Formula  Symmetry  Case  Theory  Remark  Result  experiment
Fe₃MnPtNi  P4mm, tetragonal  -  r2SCAN meta-GGA  -  magnetic moment 2.08 μB per atom  -
VReS₄  -  2D slab, uniaxial strain of +4.5% parallel to the shortest primitive vector, no Poisson relaxation  optB88-vdW  -  calculated smallest direct gap 1.128 eV  -
HfTi3Si4  Pmn21  -0.5% biaxial strain in the (001) plane  DFT (PBEsol)  doubtful: the average over energy may be far from the value at the Fermi level itself, and can even change the other way  density of states within about 0.4 eV of the Fermi level 0.354 states/eV per atom  -
NbN  Fm-3m  -  PW91  -  calculated band gap 0.00 eV  band gap = 0 eV (δ, cubic, a metal, no gap)
SnSi4C5  I-4m2  -1.5% biaxial strain in the (100) plane  GFN1-xTB (tight binding)  -  volume 11.4 Å³ per atom  -
AgCd  Fd-3m  -  DFT (PBEsol)  -  lowest optical phonon at the zone centre (negative if imaginary) 102.5 cm⁻¹  -
Cu₄ClI₃  Cm, monoclinic  -  GLLB-SC  -  hole mass (harmonic mean over directions) 0.507 m_e  -
CdInGe  F-43m, cubic  -  DFT (PBEsol)  -  density of states within about 0.2 eV of the Fermi level 0.575 states/eV per atom; mean Fermi velocity 8.584 10⁵ m/s; Drude plasma energy (mean over directions) 7.377 eV; resistivity times mean free path, ρλ (mean over directions) 9.187 10⁻¹⁶ Ω m²  -
SrAgSCl  P4/nmm, tetragonal  -  SevenNet-0 (machine-learned potential)  -  bulk modulus 39 GPa  -
CuSbCl₄  P2/m, monoclinic  -  MACE-MPA-0+D3(BJ) (machine-learned potential)  -  volume 24.3 Å³ per atom  -
TaNbVN3  P-6  -4.5% biaxial strain in the (0001) plane  revTPSS  doubtful: the k-mesh, or the interpolation on it, may be too coarse  density of states within about 0.2 eV of the Fermi level 0.189 states/eV per atom  -
6R-CaSi2  R-3m  -  PET-MAD-S 1.6 (machine-learned potential)  -  formation energy -0.42 eV per atom  formation enthalpy = -151.04 kJ/mol
NaCoF₄  Cmmm, orthorhombic  -  SCAN  -  largest spin moment on one atom 3.221 μB  -
Pb₂BiNbO₆  Pmm2, orthorhombic  -  DFT (PBE)  doubtful: it includes the strain energy of another functional's geometry  formation energy -1.59 eV per atom  -
hafnium silicate  I4₁md, tetragonal  under an applied pressure of 5 GPa  r2SCAN meta-GGA  -  calculated smallest direct gap 3.984 eV  -
cubic lead titanate  Pm-3m, cubic  -  DFT (PBEsol)  -  shear modulus (Hill average) 98.77 GPa; Young's modulus (Hill average) 252.5 GPa; elastic constant C11 318.1 GPa; elastic constant C12 126.0 GPa; elastic constant C44 100.6 GPa  C11 = 234 GPa (cubic paraelectric, 783 K), C44 = 62 GPa (cubic paraelectric, 783 K); PbTiO3 (P4mm): Young's modulus = 81 GPa (298 K)
hexagonal zinc selenide  -  uniaxial strain ∥ [0001]: +0.8%  DFT (PBE)  -  energy relative to the unstrained cell 0.427 meV/atom; uniaxial stress, positive in tension 0.785 GPa  -
Zr₂CN  P4/mmm, tetragonal  -  DFT-LDA  doubtful: it includes the strain energy of another functional's geometry  energy relative to the R-3m order -4.419 meV/atom  -
α-gallium oxide  R-3c, rhombohedral  uniaxial strain ∥ [0001]: +2%  HSE06@PBE  -  calculated band gap 4.28 eV  unstrained Ga2O3 (α, corundum, R-3c): band gap = 5.1 eV
HgZnS₂  P3m1, trigonal  [0001] axis strained by +1.6%, remaining dimensions unchanged  rSCAN  -  calculated band gap 0.72 eV  -
paraelectric lithium niobate  -  -  mBJ  -  calculated band gap 3.20 eV  LiNbO3 (R3c): band gap = 3.88 eV (UV absorption edge)
CdZnO₂  P3m1, trigonal  -  DFT (PBE)  -  formation energy -1.17 eV per atom  -
platinum  Im-3m, cubic  -  EAM (force field)  -  energy relative to the fcc structure 57.11 meV/atom  -
HfTa2N3  P-3m1  -  DFT (PBE)  -  volume 11.0 Å³ per atom  -